AlGa3P2Bi2 (C2) by PET-MAD-S 1.6 (machine-learned potential) → shear sound speed (polycrystalline) 2.441 km s⁻¹, elastic Debye temperature θD 274.3 K
SrCaMgAsSb (Cmc2₁) by GLLB-SC → reciprocal of the direction-averaged inverse hole effective mass 0.635 m_e
VMo₄ (R3̄m) by BLYP → density of electronic states g(E) within roughly 0.2 eV on either side of the Fermi level 0.558 states/eV per atom
HfTiZn (P4/nmm) by optB88-vdW → density of electronic states g(E) within roughly 0.2 eV on either side of the Fermi level 1.207 states/eV per atom
Sn3Ge3N8 (R-3m) by r2SCANh → calculated Eg^dir 2.080 eV
Ba₃Ga₂O₆ (I4/mmm) by PBEsol → reciprocal of the direction-averaged inverse hole effective mass 1.152 m_e, Hill-averaged shear modulus GH 48.35 GPa, Hill-averaged Young's modulus 126.1 GPa, elastic constant C11 155.9 GPa, elastic constant C12 115.9 GPa
WMoIrAl (Pmmm) by LDA → ΔEf -0.27 eV per atom
MnRuZn₄ (P4/mmm) by r2SCAN (remark: doubtful: it relaxed to a cell whose proportions differ from the given one's by over 8%) → elastic constant C13 101.0 GPa, elastic constant C33 140.7 GPa, elastic constant C44 84.80 GPa, highest spin magnetic moment among all atomic sites 3.975 Bohr magnetons, isotropic Poisson ratio (VRH) 0.323, speed of sound (longitudinal, polycrystalline) 4.526 km s⁻¹
LuCaPO (R-3m) by PBEsol → cell volume per atom 19.3 Å³/atom
Mn₂Fe₇ (P3̄1m) by HSEsol (remark: not the ground state; doubtful) → calculated bandgap 0.00 eV
AgSbS (C2/m), at 6 GPa by WC → cell volume per atom 20.5 Å³/atom
Pd₅InP (P4/mmm), lattice parameters set to Ni₅InP values by PBEsol+DMFT → calculated bandgap 0.00 eV
ZrSe3 (P21/m) by rVV10 → cell volume per atom 24.8 Å³/atom [lab value: volume = 23.74 Å³/atom (diffraction)]
ordered LiAlSi₀.₂₅Ge₀.₇₅ (P4̄3m) by PBEsol → B0 62 GPa
BaCaBeN2 (Cmcm) by PBEsol → reciprocal of the direction-averaged inverse hole effective mass 0.651 m_e, Γ-point frequency of the computational cell's topmost phonon branch 1212 cm-1
Ti₂NbMoN₂ (P4mm) by r2SCAN → density of electronic states g(E) within roughly 0.4 eV on either side of the Fermi level 0.504 states/eV per atom, Γ-point frequency of the computational cell's topmost phonon branch 667.5 cm-1
GaAl₂P₂Sb (I4̄m2), uniaxially strained by -1.2% along [001] by r2SCAN → mean transverse normal strain 0.386 %
WTi₄ (C2/m) by PET-OMAD-S (machine-learned potential) → ΔEf 0.01 eV per atom
MgB2SiO6 (R-3) by rSCAN → calculated Eg^dir 6.877 eV
perovskite potassium zinc trifluoride by PET-MAD-S 1.6 (machine-learned potential) → average lattice thermal conductivity at 300 K 3.451 W m⁻¹ K⁻¹, orientation-averaged phonon thermal conductivity at 300 K for isotopically pure material 3.464 W m⁻¹ K⁻¹ [lab value: thermal conductivity = 5.5 W/(m K) (295 K)]
SrPbFeBiO6 (F-43m) by LDA+SOC (remark: not the ground state; doubtful: the result may owe much to the strain of another method's geometry) → magnetization M 0.29 μB per atom
TiHfTaSe₆ (P3m1) by PET-OMat-S (machine-learned potential) (remark: doubtful: it includes the strain energy of another functional's geometry) → ΔEf -1.05 eV per atom
Y₂CN₂O₂ (P6₃/mmc), uniaxially strained by +0.75% along [0001] by PBEsol → static εr 11.6
La₂PdZnAs₂O₂ (P4̄m2), uniaxially strained by +0.8% along [100] by MACE-MPA-0 (machine-learned potential) (remark: without LO-TO splitting) → ω_max(Γ) 395 cm-1